Calculated properties

With DFT-PBEsol, we obtain for K₃Cl₂Br (space group I4/mmm, #139) (+3% strain along [110], no Poisson relaxation) (remark: without LO-TO splitting) a highest Γ-point phonon frequency of 145 cm-1.
With PET-OMat-S (machine-learned potential), we obtain for gamma'-MoC (space group P63/mmc) an average volume per atom of 10.4 Å^3/atom.
With DFT-PBE, we obtain for Ta2O5 (space group Cmmm) (started as P2/m) (remark: doubtful: it includes the strain energy of another functional's geometry) a structural energy difference relative to the Cmmm form of -0.03 meV/atom.
Calculations on Zr₃CaBa₂O₉ (space group P3̄m1, #164) with DFT-r2SCAN yield an effective mass of electrons of 0.52 m_0.
Calculations on scheelite-type MoSrO₄ (uniaxially strained by +2% along [001]) with HSE06@PBE yield a computed energy band gap of 5.54 eV.
With DFT-PBE, we obtain for Ca2MgMoO6 (space group I4/m) a ΔE_f of -2.64 eV/atom.
With PET-OMat-S (machine-learned potential), we obtain for PdPtV₆ (space group P4/mmm, #123) a ΔE_f of -0.18 eV/atom.
With PBE+D3(BJ), we obtain for pyrite-type RhSe₂ a density of electronic states g(E) within roughly 0.4 eV on either side of the Fermi level of 0.666 states/eV per atom.
Calculations on InScO₃ (space group R3̄, #148) with DFT (LDA) yield a Voigt–Reuss–Hill shear modulus of 76.04 GPa, a Young's modulus E in the Hill approximation of 201.4 GPa, a stiffness matrix element C11 of 322.0 GPa, a stiffness matrix element C12 of 171.4 GPa and a stiffness matrix element C13 of 128.7 GPa.
Calculations on rutile-type IrO₂ with DFT-PBEsol yield a lattice parameter a of 4.467 angstrom, a c-axis length of 3.151 angstrom, a calculated density of 11.84 g/cm^3 and a mean nearest-neighbor separation of 1.951 angstrom. When IrO2 (P42/mnm) is measured, a = 4.49, c = 3.14 Å (rutile) and the density is 11.7 g/cm³.
Calculations on LiPb (space group Amm2) with PBE+D3(BJ) yield a density of electronic states g(E) within roughly 0.4 eV on either side of the Fermi level of 0.371 states/eV per atom.
With DFT-PBEsol, we obtain for Sb (space group Pm3̄m, #221) an average volume per atom of 28.5 Å^3/atom. As measured, it has a volume of 31.55 Å³/atom (diffraction).
With DFT-PBE, we obtain for MoW₅ (space group Cmmm, #65) (uniaxially strained by -3% along [100]) a lattice parameter a of 3.084 angstrom, a cell length b of 4.547 angstrom, a c-axis length of 13.58 angstrom, a calculated density of 17.70 g/cm^3, a mean nearest-neighbor separation of 2.737 angstrom and a minimum first-shell coordination distance d_min of Mo of 2.731 angstrom.
With MACE-MPA-0 (machine-learned potential), we obtain for In₂CdGeO₆ (space group P6̄m2, #187) a stiffness matrix element C44 of 34.61 GPa.
Calculations on B₆N₅Sb (space group R32, #155) with PET-OMat-S (machine-learned potential) (remark: doubtful: it includes the strain energy of another functional's geometry) yield a ΔE_f of -0.31 eV/atom.
With DFT-PBE, we obtain for Na₂Se (space group P6₃/mmc, #194) (at a pressure of 0.5 GPa) a lattice parameter a of 4.858 angstrom, a c-axis length of 6.736 angstrom, a calculated density of 3.014 g/cm^3, a mean nearest-neighbor separation of 2.960 angstrom and an average first-shell bond length around the Na site of 3.200 angstrom. As measured, Na2Se (CaF2 type, Fm-3m) at ambient pressure has a density of 2.58 g/cm³.